Computed values

| Compound | Space group | System | Functional | Remark | Result | experiment |
|---|---|---|---|---|---|---|
| Cu₅Al₂ intermetallic | #139 | 2.5 GPa | MN12-L | - | calculated E_gap 0.0 eV | - |
| AsSI | #2 | - | MN15 | - | calculated minimum direct band gap 3.521 eV | - |
| In₅As₂P₂Sb | #1 | P1 ordered phase, 44% dissimilar pairs | HSE06 hybrid DFT | - | crystallographic density Dx 5.295 g/cm3; ⟨dNN⟩ 2.605 Å; unit-cell edge length a 7.471 Å; unit cell dimension b 7.480 Å; unit-cell parameter c 11.43 Å | - |
| Mn5Si2Al | I4/mmm | - | PBEsol+DMFT | - | largest long-lived d-shell local moment in the paramagnetic state 2.244 μB; largest unscreened (instantaneous) d-shell local moment 2.739 μB | - |
| magnesium lanthanum hafnium oxide (MgLa₂HfO₆) | #148 | - | HSE06 hybrid DFT | - | crystallographic density Dx 7.391 g/cm3; ⟨dNN⟩ 2.121 Å; unit-cell edge length a 5.714 Å; unit-cell parameter c 13.74 Å; average nearest-neighbor distance at the 6-coordinate Hf site 2.058 Å | - |
| zirconium iridium germanide (Zr₄Ir₇Ge₆) | #229 | - | DFT (PBEsol) | - | volume per atom 16 A^3/atom | - |
| magnesium zinc mercury oxide (Mg₂ZnHg₃O₆) | #12 | - | MACE-MPA-0 (machine-learned potential) | - | compression modulus 89 GPa | - |
| rubidium palladium sulfide (Rb₂PdS₂) | #36 | - | DD-RSH-CAM | - | calculated minimum direct band gap 3.503 eV | - |
| tungsten gallium carbide (W₃GaC₂) | #194 | - | PET-OMat-S (machine-learned potential) | - | ΔHf 0.1 eV per atom | - |
| TaS₂H | #160 | - | HSE06+D3(BJ) | - | electron band mass 0.58 mₑ | - |
| Y₂AuCd intermetallic | #225 | - | PET-MAD-S 1.6 (machine-learned potential) | - | longitudinal sound speed in the polycrystalline material 3.565 km s⁻¹; transverse sound velocity vt of the polycrystalline aggregate 1.790 km s⁻¹; Debye temperature ΘD from the average sound velocity 206.2 K | - |
| Ta₆AlGa intermetallic | #38 | - | r2SCAN meta-GGA | - | calculated E_gap 0.0 eV | - |
| CrPd₉Au₂ intermetallic | #139 | I4/mmm ordered phase, 56% dissimilar pairs | DFT (PBEsol) | - | volume per atom 15 A^3/atom | - |
| Cu₃CS₄ | #121 | -1% axial strain in the [001] direction | HISS | - | volume per atom 15 A^3/atom | - |
| PtAu₈ intermetallic | #139 | - | PET-OMAD-S (machine-learned potential) | - | lowest zone-centre optic mode frequency (negative when imaginary) 73.58 cm-1 | - |
| Al₇PAs₂Sb₄ | #160 | 6 GPa | HSE06 hybrid DFT | - | calculated E_gap 1.0 eV | - |
| Ca2Mo2NO5 | P4/mmm | on the lattice of Sr2Mo2NO5 | vdW-DF3-opt1 | - | mean density of states in a window of roughly ±0.2 eV centred on EF 0.250 states/eV per atom | - |
| yttrium scandium gallium nitride (YSc₂Ga₂N₅) | #160 | same cell size and shape as YSc₂In₂N₅ | r²SCAN+rVV10 | - | calculated E_gap 1.0 eV | - |
| GdZn5 | P6/mmm | - | SevenNet-l3i5 (machine-learned potential) | - | ΔHf -0.3 eV per atom | - |
| Rb₃SbF₆ | #146 | -2% equibiaxial strain in (0001) | r2SCAN meta-GGA | - | calculated E_gap 4.9 eV | - |
| WTiSSe₃ | #12 | - | rev-vdW-DF2 | - | volume per atom 21 A^3/atom | - |
| strontium lanthanum tin oxide (SrLa₂SnO₆) | #146 | -1% equibiaxial strain in (0001) | GW (G0W0 from r²SCAN) | - | calculated E_gap 5.4 eV | - |
| lanthanum nickel silicide (LaNiSi) | #109 | same cell size and shape as SmNiSi | r2SCAN meta-GGA | - | mean density of states in a window of roughly ±0.2 eV centred on EF 0.717 states/eV per atom | - |
| titanium molybdenum silicide (Ti₂MoSi₂) | #127 | - | HSE06 hybrid DFT | - | calculated E_gap 0.0 eV | - |
| ZrFeRhTl intermetallic | #216 | - | DFT-LDA | doubtful: it includes the strain energy of another functional's geometry | ΔHf -0.2 eV per atom | - |
| ruthenium oxide (RuO₄) | #15 | +2% equibiaxial strain in (001) | TM | - | calculated E_gap 2.8 eV | - |
| Ba₂InAsP | #11 | 0.5 GPa | SevenNet-l3i5 (machine-learned potential) | - | volume per atom 34 A^3/atom | - |
| Ru₁₃Ir₃ intermetallic | #123 | same cell size and shape as Fe₁₃Ir₃ | DFT (PBEsol) | - | mean density of states in a window of roughly ±0.4 eV centred on EF 1.461 states/eV per atom | - |
| Mg₂PtPd₃ intermetallic | #65 | (001) in-plane biaxial strain of +2.25%, no out-of-plane cell relaxation | HSE12s | - | calculated E_gap 0.0 eV | - |
| Y₃Pd₂Zn₄ intermetallic | #12 | - | PET-OMAD-S (machine-learned potential) | - | ΔHf -0.6 eV per atom | - |
| potassium lithium rhodium fluoride (K₂LiRhF₆) | #225 | - | MGGAC | - | calculated minimum direct band gap 3.263 eV | - |
| delafossite GaCuO₂ | - | - | r2SCAN meta-GGA | - | volume per atom 11 A^3/atom | volume = 11.32 Å³/atom (diffraction) |